Calculations on ruthenium osmium phosphide (RuOsP8) (space group P21, #4) with DFT-r2SCAN yield a heat of formation of -0.49 eV atom⁻¹.
With DFT-r2SCAN, we obtain for CsTaCl6 (space group C2/c) a heat of formation of -1.85 eV atom⁻¹. When CsTaCl6 (phase not stated) is measured, the formation enthalpy is -1.8267 eV/atom (single crystal, 298 K).
Calculations on TaVO4 (space group I41md) with r²SCAN+U yield a heat of formation of -2.96 eV atom⁻¹.
With DFT-r2SCAN, we obtain for D022 VAl3 (space group I4/mmm) a heat of formation of -0.34 eV atom⁻¹. Experimentally, it has a formation enthalpy of -111 kJ/mol (at 298 K, by calorimetry).
Calculations on ordered In0.5Al0.5P (space group I-42d, #122) with DFT-r2SCAN yield a heat of formation of -0.56 eV atom⁻¹.
With r²SCAN+rVV10, we obtain for α-AgGaO2 (space group R-3m) a heat of formation of -1.47 eV atom⁻¹.
Calculations on barium palladium sulfide (BaPdS2) (space group Cmcm, #63) with DFT-PBE yield a heat of formation of -1.26 eV atom⁻¹.
Calculations on Co6Ga2Se7S2 (space group Cm, #8) with DFT-r2SCAN yield a heat of formation of -0.46 eV atom⁻¹.
Calculations on titanium tantalum hydride (TiTaH) (space group P4/nmm, #129) with DFT-r2SCAN yield a heat of formation of -0.22 eV atom⁻¹.
Calculations on tavorite-type iron(III) sulfate fluoride (space group C2/c, #15) with r²SCAN+U yield a heat of formation of -1.81 eV atom⁻¹.
Calculations on CsNiO2 (space group I-42d) with r²SCAN+U yield a heat of formation of -1.16 eV atom⁻¹.
With DFT-r2SCAN, we obtain for silver zinc oxide (Ag2ZnO2) (space group P41212, #92) a heat of formation of -0.73 eV atom⁻¹.
With r²SCAN+rVV10, we obtain for O2H5I (space group Cm, #8) a heat of formation of -0.84 eV atom⁻¹.
With DFT-r2SCAN, we obtain for lithium dysprosium magnesium germanide (Li2Dy3Mg4Ge5) (space group R-3m, #166) a heat of formation of -0.55 eV atom⁻¹.
Calculations on stannite Cu2HgGeTe4 (space group I-42m) with DFT-r2SCAN yield a heat of formation of -0.15 eV atom⁻¹.
With DFT-PBE, we obtain for UFeSi (space group Pnma) a heat of formation of -0.46 eV atom⁻¹.
With r²SCAN+U+rVV10, we obtain for Pb3FeSb8O24 (space group P-31m) a heat of formation of -1.60 eV atom⁻¹.
Calculations on LiMn2F5 (space group I-42m) with DFT-r2SCAN yield a heat of formation of -2.53 eV atom⁻¹.
Calculations on Cs2HfI6 (space group Fm-3m) with DFT-r2SCAN yield a heat of formation of -1.46 eV atom⁻¹.
Calculations on thallium cobalt fluoride (Tl2CoF5) (space group P4/mmm, #123) with r²SCAN+U yield a heat of formation of -2.08 eV atom⁻¹.
Calculations on intermetallic LiLaBi2 (space group P4/nmm, #129) with DFT-PBE yield a heat of formation of -0.76 eV atom⁻¹.
Calculations on Mn2NCl (space group Pna21) with r²SCAN+rVV10 yield a heat of formation of -0.84 eV atom⁻¹.
With DFT-r2SCAN, we obtain for Sr3Co2O5I2 (space group C2/m, #12) a heat of formation of -2.03 eV atom⁻¹.
With DFT-r2SCAN, we obtain for ordered Na0.5Li0.5Ba (space group Pm-3m, #221) a heat of formation of 0.01 eV atom⁻¹.
With r²SCAN+rVV10, we obtain for bromine(I) chloride (space group Cmcm, #63) a heat of formation of -0.13 eV atom⁻¹.
Calculations on Cu2ScAlS4 (space group I-4) with DFT-r2SCAN yield a heat of formation of -1.15 eV atom⁻¹.
Calculations on SmMg4Rh5 (space group P4/mmm) with DFT-r2SCAN yield a heat of formation of -0.51 eV atom⁻¹.
With r²SCAN+rVV10, we obtain for cesium cadmium chromium chloride (Cs2CdCrCl6) (space group P4/mmm, #123) a heat of formation of -1.86 eV atom⁻¹.
With DFT-r2SCAN, we obtain for LiSbS2 (space group R-3m, #166) a heat of formation of -0.73 eV atom⁻¹.
With DFT-r2SCAN, we obtain for uranium silicide (U2Si) (space group P6/mmm, #191) a heat of formation of -0.09 eV atom⁻¹.
With DFT-r2SCAN, we obtain for copper nickel palladium telluride (CuNiPd2Te2) (space group P-4m2, #115) a heat of formation of -0.14 eV atom⁻¹.
Calculations on actinium nickel iron oxide (Ac2NiFeO6) (space group I4/m, #87) with r²SCAN+U yield a heat of formation of -2.66 eV atom⁻¹.